{"compound": "fluorite cadmium fluoride", "space_group": "Fm-3m, #225", "method": "r2SCANh", "C33 [GPa]": 195, "C44 [GPa]": 24.7, "C66 [GPa]": 24.7, "experimental value": "C44 = 21.75 GPa"}
{"compound": "face-centered cubic platinum", "method": "rev-vdW-DF2", "C33 [GPa]": 323, "C44 [GPa]": 63.1, "C66 [GPa]": 63.1, "experimental value": "C44 = 77 GPa (fcc)"}
{"compound": "Ca₃Cr₂Si₃O₁₂ garnet", "method": "HSE06", "C33 [GPa]": 309, "C44 [GPa]": 86.8, "C66 [GPa]": 86.8, "experimental value": "C44 = 84 GPa (uvarovite, garnet, single crystal, 298 K)"}
{"compound": "rock salt ytterbium arsenide", "method": "vdW-DF3-opt2", "C33 [GPa]": 160, "C44 [GPa]": 17.9, "C66 [GPa]": 17.9, "experimental value": "C44 = 47 GPa (NaCl structure, single crystal, Brillouin scattering)"}
{"compound": "BaB6", "space_group": "Pm-3m", "method": "vdW-DF2", "C33 [GPa]": 354, "C44 [GPa]": 106, "C66 [GPa]": 106}
{"compound": "Be₃Al₂Si₆O₁₈ beryl", "method": "MS2", "C33 [GPa]": 288, "C44 [GPa]": 64.1, "C66 [GPa]": 88.6, "experimental value": "C33 = 277.6 GPa (beryl, single crystal, 298 K), C44 = 65.3 GPa (beryl, single crystal, 298 K), C66 = 86.6 GPa (beryl, single crystal, bending and twisting rods)"}
{"compound": "fluorite-type strontium chloride", "space_group": "Fm-3m, #225", "method": "HSEsol", "C33 [GPa]": 75.6, "C44 [GPa]": 10.8, "C66 [GPa]": 10.8, "experimental value": "C44 = 9.72 GPa"}
{"compound": "karelianite (vanadium sesquioxide)", "method": "B3LYP", "C33 [GPa]": 344, "C44 [GPa]": 89.9, "C66 [GPa]": 97.3, "experimental value": "C33 = 336 GPa (high-temperature metallic phase, 273 K), C44 = 80 GPa (trigonal, single crystal, 293 K, ultrasonic)"}
{"compound": "alpha-magnesium", "method": "vdW-DF2", "C33 [GPa]": 53.6, "C44 [GPa]": 13.9, "C66 [GPa]": 14.3, "experimental value": "C33 = 62 GPa (hcp, 298 K), C44 = 16.8 GPa (hexagonal, single crystal), C66 = 16.9 GPa (hexagonal, single crystal, 298 K)"}
{"compound": "Mg3Al2Si3O12", "space_group": "Ia-3d", "method": "HSE06+D3", "C33 [GPa]": 315, "C44 [GPa]": 97.7, "C66 [GPa]": 97.7, "experimental value": "C44 = 91.6 GPa (garnet, Brillouin scattering)"}
{"compound": "orthorhombic lithium metagermanate", "space_group": "Cmc2₁, #36", "method": "vdW-DF3-opt2", "C33 [GPa]": 134, "C44 [GPa]": 51.4, "C66 [GPa]": 36.6}
{"compound": "monoclinic H62 Mg48 O147 Si34", "space_group": "Pm, #6", "method": "B3LYP", "C33 [GPa]": 198, "C44 [GPa]": 68.0, "C66 [GPa]": 16.5}